According to GGA-PBE, Li2BaPt2 in P-3m1 has a calculated least direct gap of 0.62 eV.
At the HSE06+D3 level, NbOI2 in C2 shows a calculated least direct gap of 1.81 eV, a calculated band gap with spin-orbit coupling of 1.64 eV, a density of 5.86 g/cm³ and an energy above competing phases of -31 meV/atom. As measured, NbOI2 (C2) has an optical gap of 1.74 eV (nanostructure, 100 nm, optical absorption).
At the PBE0 level, LiHfON in I41md shows a calculated least direct gap of 4.99 eV, a density of 8.14 g/cm³ and an energy above competing phases of 26 meV/atom.
According to HSE06, bismuth chloride (BiCl3) in P-1 has a calculated least direct gap of 4.23 eV.
At the r2SCAN+U+rVV10 level, cobalt(II) oxide (CoO) in P4/nmm shows a calculated least direct gap of 2.46 eV.
At the PBE0 level, Li2BeOF2 in R3m shows a calculated least direct gap of 10.40 eV, a density of 2.82 g/cm³ and an energy above competing phases of 70 meV/atom.
At the r²SCAN level, Be2P3O6F7 in R32 shows a calculated least direct gap of 6.96 eV.
According to HSEsol, Ba2SnBr3Cl3 in Pnma has a calculated least direct gap of 4.44 eV, a density of 4.65 g/cm³ and an energy above competing phases of 18 meV/atom.